Calculated properties

Compound & Space group & Case & Functional & Remark & Result & observed \\
\hline
CaAg2In & Fm-3m & - & r²SCAN+D3(BJ)-ATM & - & near-Fermi-level density of states (DOS, window half-width ≈ 0.2 eV) 0.412 states/eV per atom; mean magnitude of the group velocity on the Fermi surface 8.420 10⁵ m/s & - \\
LuHCl & R-3m & - & optPBE-vdW & - & volume 17.5 Å³/atom & - \\
Ca3FeN3 & Cmcm & - & GGA-PBEsol & - & magnetization M 0.31 Bohr magnetons per atom & - \\
Nb2WTiSi4 & Pmm2 & Mo incorporated on the W sublattice (Mo(W)), 1 in 4 & r²SCAN+SOC & doubtful: it includes the strain energy of another functional's geometry & substitution energy E_sub -0.42 eV & - \\
Cd2Zn2Hg2S3Se3 & Cm & - & AM05 & - & hole conductivity effective mass (directional harmonic mean) 0.169 m0 & - \\
K4HgP2 & R-3m & (11-20) surface, 5.6 Å film & PBE0@PBE & - & computed minimum direct band gap 1.778 eV & - \\
ordered In0.8Al0.2N & Cm & - & GGA-PBEsol & - & volume 14.3 Å³/atom & - \\
Ti4GaSn (11-20) surface & P-6m2 & 6.9 Å film & HSE & doubtful: it includes the strain energy of another functional's geometry & γ_surf 1.78 J/m² & - \\
Co2Ni3Al2 (100) surface & C2/m & 7.5 Å film & PET-OMat-S (machine-learned potential) & - & γ_surf 2.31 J/m² & - \\
Co2Ni & I41/amd & - & PBEsol+SOC & - & near-Fermi-level density of states (DOS, window half-width ≈ 0.4 eV) 1.113 states/eV per atom; maximum spin magnetic moment on a single atom 1.662 μB; largest magnitude of the atomic orbital moment μ_L 0.072 μB & - \\
MgYPt6 & P4/mmm & neutral antisite Pt on the Mg sublattice (Pt(Mg)), 32-atom cell & GGA-PBEsol & - & near-Fermi-level density of states (DOS, window half-width ≈ 0.4 eV) 0.803 states/eV per atom & - \\
RuPd7 & Fm-3m & Mo incorporated on the Ru sublattice (Mo(Ru)), 1 in 4 & HISS & - & spin polarization near E_F -68.06 % & - \\
ScZrTaO6 & P4_2nm & - & HISS+SOC & - & effective mass of electrons 1.57 m0 & - \\
Ta5NbC6 & P-3m1 & neutral B interstitial, 48-atom cell & r²SCAN-L & - & near-Fermi-level density of states (DOS, window half-width ≈ 0.4 eV) 0.309 states/eV per atom & - \\
TiNb2Mo6 (010) surface & P-1 & 13.3 Å film & GGA-PBEsol & - & γ_surf 2.87 J/m² & - \\
InGaSSe & P3m1 & 2D form, 1 layer & r²SCAN+D3(BJ)-ATM & doubtful & conduction band minimum below the vacuum level 4.35 eV & - \\
Mg2Si & Pnma & (001) surface, 4.0 Å film & HISS & - & computed electronic band gap 0.41 eV & bulk Mg2Si (Fm-3m): band gap 0.77 eV (extrapolated to 0 K) \\
MoFe2Pt3 & P4/mmm & - & EAM (force field) & - & incompressibility 202 GPa & - \\
Cd4SSe2Te & R3m & - & HSE & - & computed width of the largest electronic gap close to E_F 0.839 eV; computed E_LUMO − E_HOMO 0.839 eV & - \\
Cu2Ga4P2SeS3 & C2 & - & r²SCAN+D3(BJ)-ATM & - & volume 19.5 Å³/atom & - \\
Pd3S4 & Fd-3m & Cl incorporated on the S sublattice (Cl(S)), 1 in 32 & HSE & - & near-Fermi-level density of states (DOS, window half-width ≈ 0.4 eV) 0.281 states/eV per atom & - \\
Nb2W2S5Se3 & P1 & - & r²SCAN+rVV10 & - & near-Fermi-level density of states (DOS, window half-width ≈ 0.4 eV) 0.362 states/eV per atom & - \\
PbRu2O6 & P-31m & - & GGA-PBEsol & without LO-TO splitting & ω_max(Γ) 615 cm^-1 & - \\
Ti6N2O (10-10) surface & P-31m & 13.4 Å film & r²SCAN & - & computed electronic band gap 0.00 eV & - \\
CaCoNiSi2 & I-4m2 & neutral antisite Ni on the Si sublattice (Ni(Si)), 25-atom cell, from the pure elements & MACE-MPA-0 (machine-learned potential) & - & energy of formation 1.53 eV & - \\
Cs2SeTe2 & Cmc21 & - & MACE-MPA-0 (machine-learned potential) & doubtful: it relaxed to a cell whose proportions differ from the given one's by over 8% & incompressibility 10 GPa & - \\
Pt3PdNi2Si6 & Pmm2 & - & SOGGA & - & E_f -0.65 eV/atom & - \\
CuCdAlS3 (010) surface & Cm & 3.8 Å film & HSE & - & ionization potential 6.17 eV & - \\
Mo3FeAl2C2 & Cm & - & PET-OMat-S (machine-learned potential) & - & volume 12.7 Å³/atom & - \\
Ag2InNiF8 & P2/m & neutral missing Ag atom (v(Ag)), 24-atom cell & r²SCAN+rVV10 & - & near-Fermi-level density of states (DOS, window half-width ≈ 0.4 eV) 0.377 states/eV per atom; spin polarization near E_F 36.42 %; total spin moment m_s of the cell 0.999 μB; maximum spin magnetic moment on a single atom 1.376 μB & - \\
Zr6S3Se8Cl & - & 2D form, middle pair & mTASK & doubtful & total spin moment m_s of the cell 0.006 μB & - \\
ZrAuGaSn & Pmmm & Tl substituting for Ga, 1 in 8 & r²SCAN & - & length of lattice vector a 4.070 Å; b lattice parameter 4.294 Å; lattice constant c 4.480 Å; ⟨d⟩ from the doped site to its 12 NNs 3.105 Å; relative change in volume per atom 1.495 % & - \\